First-principles data

According to PBE, caesium permanganate (space group I4<sub>1</sub>/amd, No. 141) has a cell volume per atom of 21 A^3/atom. Experiment gives CsMnO4 (Pnma) a volume of 19.32 Å³/atom (diffraction).
At the r²SCAN+rVV10 level, BeB2 (space group P63/mmc) shows a cell volume per atom of 6 A^3/atom.
According to PBE, ClIN<sub>2</sub>Si<sub>2</sub> (space group Pc, No. 7) has a cell volume per atom of 22 A^3/atom.
At the PBE level, sodium orthothioborate (space group P-62c, No. 190) shows a cell volume per atom of 22 A^3/atom. In experiments on Na3BS3 (C2/c), the volume is 20.90 Å³/atom (diffraction).
At the r²SCAN level, K2MnS2 (space group P42/mcm) shows a cell volume per atom of 27 A^3/atom. Experimentally, K2MnS2 (Ibam) has a volume of 27.06 Å³/atom (diffraction).
At the r²SCAN level, AsTeU (space group I4/mmm, No. 139) shows a cell volume per atom of 26 A^3/atom. Experiment gives it a volume of 24.74 Å³/atom (diffraction).
At the PBE level, LuNi<sub>4</sub>Sn (space group F-43m, No. 216) shows a cell volume per atom of 14 A^3/atom. In experiments on it, the volume is 14.18 Å³/atom (diffraction).
According to HSE06, CsO<sub>2</sub>Y (space group P6<sub>3</sub>/mmc, No. 194) has a cell volume per atom of 18 A^3/atom.
According to PBE, BeCuLi<sub>5</sub>O<sub>11</sub> (space group Cm, No. 8) has a cell volume per atom of 9 A^3/atom.
According to r²SCAN, Au<sub>2</sub>Ga<sub>2</sub>Sr (space group Pmmn, No. 59) has a cell volume per atom of 22 A^3/atom.
At the r²SCAN+U+rVV10 level, Cl<sub>4</sub>MoNa<sub>2</sub> (space group P4/mmm, No. 123) shows a cell volume per atom of 24 A^3/atom.
According to r²SCAN0, F<sub>6</sub>Rb<sub>2</sub>ScTl (space group Fm-3m, No. 225) has a cell volume per atom of 20 A^3/atom.
At the r²SCAN level, BeC<sub>2</sub>Y (space group Pbam, No. 55) shows a cell volume per atom of 11 A^3/atom.
At the r²SCAN+U level, lead manganese tungstate (space group R-3, No. 148) shows a cell volume per atom of 13 A^3/atom.
At the r²SCAN level, calcium lanthanum sulphide (space group Pbam, No. 55) shows a cell volume per atom of 26 A^3/atom.
At the r²SCAN+rVV10 level, BiCuSe<sub>2</sub> (space group R-3m, No. 166) shows a cell volume per atom of 22 A^3/atom.
At the r²SCAN+rVV10 level, thiogallate-type cadmium aluminum sulfide shows a cell volume per atom of 22 A^3/atom. Measurements on it find a volume of 22.82 Å³/atom (diffraction).
According to r²SCAN, MnO<sub>2</sub>Rb (space group Pnma, No. 62) has a cell volume per atom of 18 A^3/atom.
According to r²SCAN+rVV10, MgCd2MnTe4 (space group Pnma) has a cell volume per atom of 34 A^3/atom.
At the r²SCAN+rVV10 level, Br<sub>4</sub>ClCs<sub>3</sub>Mg (space group I4/mcm, No. 140) shows a cell volume per atom of 37 A^3/atom.
According to r²SCAN, Ge<sub>7</sub>Mg<sub>6</sub>Ni<sub>16</sub> (space group Fm-3m, No. 225) has a cell volume per atom of 13 A^3/atom.
At the r²SCAN+U+rVV10 level, VReCl6 (space group P31m) shows a cell volume per atom of 24 A^3/atom.
At the r²SCAN level, NiScSi<sub>2</sub> (space group Cmcm, No. 63) shows a cell volume per atom of 14 A^3/atom.
At the r²SCAN level, GdMgGa (space group P-62m) shows a cell volume per atom of 23 A^3/atom.
According to r²SCAN+rVV10, BaS<sub>4</sub>Sr (space group C2, No. 5) has a cell volume per atom of 27 A^3/atom.
According to r²SCAN, AlBiCs<sub>2</sub>O<sub>4</sub> (space group Pmn2<sub>1</sub>, No. 31) has a cell volume per atom of 21 A^3/atom.
At the PBE level, GeLiZn (space group P-6m2, No. 187) shows a cell volume per atom of 17 A^3/atom. Experimentally, it has a volume of 16.49 Å³/atom (diffraction).
At the r²SCAN+U level, Br<sub>5</sub>Cs<sub>2</sub>HV<sub>2</sub> (space group Amm2, No. 38) shows a cell volume per atom of 31 A^3/atom.
At the r²SCAN level, Br<sub>2</sub>Cs<sub>3</sub>CuF<sub>3</sub> (space group C2/m, No. 12) shows a cell volume per atom of 28 A^3/atom.
According to r²SCAN+rVV10, IrNa<sub>4</sub>O<sub>4</sub> (space group I4/m, No. 87) has a cell volume per atom of 13 A^3/atom.
According to r²SCAN, LuN<sub>2</sub>Ta (space group R3m, No. 160) has a cell volume per atom of 12 A^3/atom.
At the r²SCAN level, rubidium sesquioxide (space group Fdd2, No. 43) shows a cell volume per atom of 20 A^3/atom. As measured, Rb4(O2)3 (I-43d) has a volume of 20.03 Å³/atom (diffraction).